compound, space group, case, functional, result, measured
ZrSn2O6, Cmmm, -, HSE06, computed direct band gap 3.56 eV, -
Ca3Rh5In, P-3m1, -, r2SCAN, computed electronic band gap 0.00 eV, -
Hf₇Os₈Sc, P4/mmm, -, r2SCAN, G-modulus 126 GPa; E 319 GPa, -
zinc-blende silicon carbide, -, -, r2SCANh, enthalpy of formation -0.32 eV atom⁻¹, "formation enthalpy -65.3 kJ/mol (β, cubic, 298 K)"
β-molybdenum digermanide, -, -, PBEsol, volume 14.8 Å³/atom, MoGe2 (Pnma): volume 15.65 Å³/atom (diffraction)
gallium antimonate, Cmmm, -, HSE06, net magnetic moment μ 0.00 μB per atom, -
(010)-oriented Ga₂GeN₄Zn surface, Pmn2₁, -, r2SCAN, surface formation energy 1.82 J/m^2, -
Al₂MgN₁₁Zr₇, Cm, -, r2SCAN, density 5.67 g/cc; decomposition energy ΔEd (compound minus competing phases) 66 meV atom⁻¹; atomisation energy per atom 6.55 eV atom⁻¹; D(EF) 0.18 per eV per atom, -
thorium(IV) phosphide, I4̄3d, temperature: 300, Boltzmann equation in r2SCAN, "average κL at 300 K (BTE, r2SCAN) 4.41 W m-1 K-1; worst-direction phonon thermal conductivity kph at 300 K (Boltzmann transport, r2SCAN) 4.41 W m-1 K-1; κL anisotropy (max/min) at 300 K from the r²SCAN phonon BTE 1.00; r2SCAN BTE mode-averaged phonon linewidth normalized by frequency at 300 K 1.11 %; wave-like tunneling fraction of the lattice thermal conductivity at 300 K from the Boltzmann transport equation with r2SCAN 3.96 %", -
InPd, Pm3̄m, -, r2SCAN, avg. imaginary dielectric constant from band-to-band transitions (800–2500 nm) 1.7; spectrally averaged (700–1350 nm) volume-normalised absorption of a small nanosphere in water 3.6 μm² per μm³; spectrally averaged (400–700 nm) volume-normalised absorption of a small nanosphere in water 29.3 μm² per μm³, -
BiLa₉P₆S₂, P3̄m1, -, r2SCAN, density 5.58 g/cc; decomposition energy ΔEd (compound minus competing phases) 31 meV atom⁻¹; atomisation energy per atom 5.47 eV atom⁻¹; D(EF) 0.30 per eV per atom, -
CoSbSe, Pca21, "(010) surface, no spin", r2SCAN, IP 5.30 eV, -
Ba3(AsO4)2, R-3m, "temperature: 900, bands: hse06, carriers: electrons, doping: 19", "AMSET without the carriers' screening of phonons (r2SCAN's bands fitted to HSE06's, with spin-orbit coupling)", "AMSET thermopower at n = 10¹⁹ cm⁻³ and T = 900 K -325 μV/K; maximum n-type power factor at 900 K (AMSET) 1.3 μW/(cm K²); AMSET power factor at 900 K and optimal electron doping along the most favourable axis 1.4 μW/(cm K²); n-type power factor anisotropy at 900 K (AMSET, best-axis peak over worst-axis value at the same doping) 1.1; maximum figure of merit zT under electron doping at 900 K using an assumed lattice thermal conductivity 0.11", -
MnS₂Sc₂Se₂, Cm, -, HSE06, volume 21.8 Å³/atom, -
LiPtTe₂, P3̄m1, -, r2SCAN+rVV10, width of the energy window where the principal components of Re ε differ in sign 0.00 eV; chroma in the L*a*b* color space 4; color coordinate L* 77; a* -4; CIELAB b* 2; smallest principal plasma frequency ħω_p 4.39 eV, -
Cu₄Ge₄Li₇Mg, P4̄3m, -, r2SCAN+rVV10, smallest principal plasma frequency ħω_p 6.11 eV; median-to-maximum ratio of the plasma frequencies along the three principal axes 1; integrated solar absorptance A_sol of an optically flat surface 35 %; light transmittance τv of a layer of thickness 10 nm under daylight illumination 87 %; plasmonic figure of merit −ε′/ε″ at 633 nm 1.62; reflectance at 633 nm 60 %, -
hafnium monochloride, P4/nmm, -, r2SCAN+D4, charge-current spin polarization Pj (majority spin positive) 0.00 %; root mean square Fermi velocity 4.03 10⁵ m/s; ωp (E ∥ a) 4.15 eV; plasma energy along the b direction 4.15 eV; c-axis plasma frequency 0.68 eV; minimum directional plasma frequency 0.68 eV, -
OsPtRe₈, P2₁/m, -, time-dependent r2SCAN, energy of the dominant peak in the electron energy-loss spectrum from time-dependent DFT 29.2 eV, -
ζ′-Au₅Sn, -, -, anisotropic Eliashberg theory in r2SCAN, anisotropic Eliashberg Tc (r2SCAN) 0.9 K, superconducting temperature 1.1 K
Ba₂CuO₆W, C2/m, -, r2SCAN+U, maximum local moment m_max 0.69 μB; magnetisation μ0M 0.00 T; energy change from FM to the most stable non-FM ordering -11 meV per magnetic atom, -
Tl2AgBrCl2, Cmmm, -, r2SCAN, volume 29.1 Å³/atom, -
zinc tin nitride, Pmc2₁, -, "HSE06 with spin-orbit coupling where it matters, over all directions", effective mass of electrons 0.13 m0, -
B₂BaIrRu, I4̄m2, -, r2SCAN, density 8.34 g/cc; decomposition energy ΔEd (compound minus competing phases) -25 meV atom⁻¹; atomisation energy per atom 6.08 eV atom⁻¹; D(EF) 0.52 per eV per atom, -
CoK₃O₄, P2₁3, spin-unpolarized, r2SCAN+U, enthalpy of formation -1.33 eV atom⁻¹, -